vdW-DF-C09 run on Al3Ga5Sb8 [Cmm2], substitutional Se impurity at the Sb site (next to 3 Al and 1 Ga), 1 in 16 (remark: doubtful: it includes the strain energy of another functional's geometry) finished: substitutional energy = -0.26 eV
HISS run on W4Ti3 [Fmm2], (100) facet, 7.9 Å film finished: work function Φ = 3.73 eV
r2SCAN+rVV10 run on GeS2 [P42/nmc], Bi substituting for S, 1 in 16 (remark: doubtful: the moment doesn't fit the electron count, so bands are partly filled on this k-mesh) finished: total magnetic moment per cell = 0.556 Bohr magnetons, highest spin moment of any atom = 0.197 Bohr magnetons
DFT (r2SCAN) run on CdZnGeO4 [Cm], neutral F interstitial, 28-atom cell finished: calculated largest energy gap near the Fermi level = 1.428 eV, calculated energy gap between occupied and unoccupied states = 0.000 eV
DFT (LDA) run on Ga3AuNi4 [P4/mmm], neutral Au vacancy, 32-atom cell finished: mean density of states in a window of roughly ±0.4 eV centred on EF = 0.510 states/eV per atom
HISS run on IrBa2O4 [P4/mmm], substitutional N impurity at the O site, 1 in 16 (remark: not the ground state) finished: calculated largest energy gap near the Fermi level = 2.634 eV, calculated energy gap between occupied and unoccupied states = 2.634 eV, total magnetic moment per cell = 9 Bohr magnetons, highest spin moment of any atom = 1.496 Bohr magnetons [experiment: IrBa2O4 (I4/mmm): band gap 0.11 eV (film, 295 K, optical absorption edge)]
MACE-MPA-0 (machine-learned potential) run on CuIrRu [P4/nmm], (110) facet, 7.6 Å film finished: surface formation energy = 2.36 J/m2
N12 run on tungsten trioxide [Cc] (remark: doubtful) finished: mean atomic volume = 13.8 Å³ per atom [experiment: WO3 (P21/c): volume 13.22 Å³/atom (diffraction)]
DFT (r2SCAN) run on L21 GaCo2Fe, substitutional Cd impurity at the Co site, 1 in 16 finished: mean density of states in a window of roughly ±0.4 eV centred on EF = 0.333 states/eV per atom, spin polarization near EF = 0.51 %, total magnetic moment per cell = 43.06 Bohr magnetons, highest spin moment of any atom = 3.032 Bohr magnetons
DFT (LDA) run on GeBiSbTe4 [Cm] (remark: doubtful) finished: electron effective mass = 0.17 m_e
DFT (r2SCAN) run on Pt2Al3 [P-3m1], Ti substituting for Pt, 1 in 18 finished: substitutional energy = 4.02 eV
DFT (PBEsol) run on Ni4Pt5 [C2/m], (001) facet, 22.7 Å film finished: calculated E_gap = 0.00 eV
hybrid DFT (HSE06) run on Zn3NiZr2 [P63/mmc], substitutional Ta impurity at the Zr site, 1 in 12 finished: mean density of states in a window of roughly ±0.4 eV centred on EF = 0.612 states/eV per atom
optPBE-vdW run on Pt4Mo [I4/mmm], substitutional Ag impurity at the Pt site (next to 12 Pt), 2.78% Ag finished: mean density of states in a window of roughly ±0.4 eV centred on EF = 0.982 states/eV per atom
BLYP run on SnRuCa [P4/nmm], (100) facet, 13.5 Å film finished: calculated E_gap = 0.00 eV
r2SCAN+rVV10 run on CrNa3Cl6 [P-31c], substitutional S impurity at the Cl site, 1 in 24 (remark: doubtful: it includes the strain energy of another functional's geometry) finished: substitutional energy = 2.69 eV
hybrid DFT (HSE06) run on HgZnBa4O6 [Cc] finished: mean atomic volume = 18.5 Å³ per atom
DFT (r2SCAN) run on Pb2AlZr5 [I4/mcm], (101) facet, 7.4 Å film finished: work function Φ = 3.53 eV
hybrid DFT (HSE06) run on NiCu5Al2 [P4/mmm] finished: mean density of states in a window of roughly ±0.4 eV centred on EF = 0.272 states/eV per atom
HISS run on B2NP [Pmn21], (100) facet, 4.3 Å film finished: electron affinity χ = 4.67 eV
DFT (r2SCAN) run on InPd2Th2 [P4/mbm], (100) facet, 15.6 Å film finished: average nearest-neighbor distance = 2.905 Å, film thickness measured between the outermost atomic centers = 14.10 Å, shortest interatomic distance = 2.803 Å
CAM-B3LYP run on zircon scandium vanadate, substitutional In impurity at the Sc site, 1 in 8 finished: calculated largest energy gap near the Fermi level = 7.446 eV, calculated energy gap between occupied and unoccupied states = 7.446 eV [experiment: undoped ScVO4 (I41/amd): optical gap 3.49 eV (77 K, lowest band of the luminescence excitation spectrum)]
hybrid DFT (HSE06) run on Sn2Ga3NiY3 [P31m], neutral Ga antisite on the Sn site, 27-atom cell finished: mean density of states in a window of roughly ±0.4 eV centred on EF = 0.382 states/eV per atom
hybrid DFT (HSE06) run on Ga8As7Sb [Pm] finished: calculated largest energy gap near the Fermi level = 0.911 eV, calculated energy gap between occupied and unoccupied states = 0.911 eV
PBEsol+DMFT run on Ti2SiN [P63/mmc] finished: largest long-lived d-shell local moment in the paramagnetic state = 0.042 Bohr magnetons, instantaneous d-shell moment (maximum over sites) = 1.560 Bohr magnetons
DFT (LDA) run on HfS3 [P21/m], Ga substituting for Hf, 1 in 8 (remark: doubtful: the moment doesn't fit the electron count, so bands are partly filled on this k-mesh) finished: total magnetic moment per cell = 0.884 Bohr magnetons, highest spin moment of any atom = 0.103 Bohr magnetons
HSE12s run on CrLiKO4 [I-4], (100) facet, 5.5 Å film finished: VBM depth below vacuum = 7.03 eV
DFT (r2SCAN) run on Al3Ti8 [C2/m], substitutional In impurity at the Al site (next to 12 Ti), 1 in 9 finished: substitutional energy = 0.34 eV
DFT (r2SCAN) run on CrLaS3 [Pnma] finished: calculated largest energy gap near the Fermi level = 0.355 eV, calculated energy gap between occupied and unoccupied states = 0.355 eV
DFT (PBEsol) run on niobium diarsenide [C2/m], substitutional Li impurity at the As site (8-fold site), 1 in 24 finished: substitutional energy = 2.24 eV
MS0 run on NiSe [P42/mnm], (101) surface, 9.3 Å film (remark: doubtful: it includes the strain energy of another functional's geometry) finished: surface formation energy = 0.54 J/m2
rSCAN run on In2CuAgTe4 [I-42m] finished: calculated E_gap = 0.18 eV